Simulation summary

Task: estimate the r2SCAN meta-GGA result for a neutral Ga vacancy (V_{Ga}) (site 1 of 4) in Al4AsGa4N7 in Cm (simulation box of 32 atoms).
Answer: average outward breathing displacement of the defect's nearest neighbours -0.048 Å and maximum host-atom displacement 2.808 Å

Task: estimate the r2SCAN+D3(BJ) result for a neutral Sn vacancy (V_{Sn}) (site 1 of 2) in S4SnTi in P3m1 (simulation box of 36 atoms).
Answer: average outward breathing displacement of the defect's nearest neighbours -0.046 Å and maximum host-atom displacement 0.083 Å

Q: What does r2SCAN+SOC give for TiWB2 in Pmc21?
A: The computed energy band gap is 0.0 eV.

Task: estimate the r2SCAN meta-GGA result for the (100) surface of Ir2Mg2Si in P4/mbm (12.2 Å thick film).
Answer: average nearest-neighbour interatomic distance 2.455 Å, geometric slab thickness excluding atomic radii 11.31 Å and shortest interatomic distance d_min 2.216 Å

Q: What does PET-OMat-S (machine-learned potential) give for a Fe-for-Ir substitution (Fe_{Ir}) in CoGeIrMn in F-43m (1/8 substitution)?
A: The substitution energy is 0.1 eV.

Task: estimate the r2SCAN+rVV10 result for the (10-11) surface of Co2CuSc4 in R-3m (11.2 Å thick film).
Answer: density of states within about 0.2 eV of the Fermi energy 0.767 states/eV per atom

Task: estimate the PET-MAD-S 1.6 (machine-learned potential) result for Mg12B23C in C2 (middle pair).
Answer: pair interaction energy (negative = attractive) 0.055 eV

Task: estimate the TASK result for the (11-20) surface of Cd2Pb2Se5Sn in R-3m (6.3 Å thick film).
Answer: ionization potential 4.1 eV

Task: estimate the HSE06+D3(BJ) result for a Re-for-W substitution (Re_{W}) (next to 1 S and 5 Se) in S3Se5TaW3 in P1 (1/6 substitution).
Answer: density of states within about 0.4 eV of the Fermi energy 0.207 states/eV per atom

Q: What does GGA-PBEsol give for CuO in P42/mmc?
A: The volume per atom is 11 A^3/atom.
Experimentally, CuO (C2/c) has a volume of 9.85 Å³/atom (diffraction).

Task: estimate the GGA-PBEsol result for a neutral O vacancy (V_{O}) (site 2 of 8) in Cd2MgO8Zn5 in Pm (32-atom simulation cell, with respect to the elemental phases).
Answer: formation enthalpy 4.0 eV

Q: What does GGA-PBEsol give for the (100) surface of CoCuLaP2 in I-4m2 (5.9 Å thick film)?
A: The surface energy is 1.4 J m⁻².

Task: estimate the rev-vdW-DF2 result for WMo2ReS8 in Cm.
Answer: volume per atom 18 A^3/atom

Task: estimate the r2SCAN+D3(BJ) result for the (110) surface of CsKAgSb in Ama2 (10.2 Å film).
Answer: ionization potential 2.0 eV

Task: estimate the r2SCAN+SOC result for Ir3Mn in Pm-3m.
Answer: density of states within about 0.2 eV of the Fermi energy 1.093 states/eV per atom, largest local spin magnetic moment μ_spin 3.302 Bohr magnetons and maximum absolute local orbital moment 0.136 Bohr magnetons

Task: estimate the r2SCAN+D4 result for a Bi-for-Te substitution (Bi_{Te}) (site 1 of 2) in Ag2In2SeTe3 in C2 (1/12 substitution).
Answer: cell spin magnetic moment 1 Bohr magnetons and largest local spin magnetic moment μ_spin 0.306 Bohr magnetons

Task: estimate the GGA-PBEsol result for Bi substituting for Sn (9-fold site) in Ba3In2Sn3 in P21/m (1 in 12).
Answer: substitution energy -0.2 eV

Task: estimate the r2SCAN0 result for neutral O in an interstitial position (O_{i}) in Hg2MgS5Zn2 in R3m (simulation box of 30 atoms).
Answer: computed largest gap near EF 2.656 eV and computed electronic gap between occupied and empty levels 2.656 eV

Q: What does GGA-PBEsol give for FeSN in Pmn21?
A: The calculated density is 5.705 g/cm^3, the average nearest-neighbour interatomic distance is 1.791 Å, the lattice constant a is 2.892 Å, the lattice constant b is 4.109 Å, the cell length c is 4.992 Å and the average N nearest-neighbor distance is 1.689 Å.

Q: What does HSE06 hybrid DFT give for the (100) surface of MoCo3Ni4 in I4/mmm (8.7 Å film) (remark: doubtful)?
A: The WF is 4.2 eV.

Task: estimate the HSE06 hybrid DFT result for a Si-for-P substitution (Si_{P}) (site 2 of 2) in Al3AsNP in P1 (1/8 substitution).
Answer: computed electronic gap between occupied and empty levels 0.000 eV

Q: What does r2SCAN meta-GGA give for the (100) surface of Ag4Au4Pd in I4/mmm (8.6 Å thick film)?
A: The average nearest-neighbour interatomic distance is 2.822 Å, the geometric slab thickness excluding atomic radii is 7.241 Å and the shortest interatomic distance d_min is 2.798 Å.

Task: estimate the GGA-PBEsol result for the neutral Se self-interstitial (Se_{i}) in Pb3SSe3Sn in Amm2 (simulation box of 32 atoms) (remark: doubtful).
Answer: computed electronic gap between occupied and empty levels 0.000 eV

Task: estimate the GGA-PBEsol result for Pd substituting for Ag in ScAgZn2 in F-43m (1 in 8).
Answer: density of states within about 0.4 eV of the Fermi energy 0.437 states/eV per atom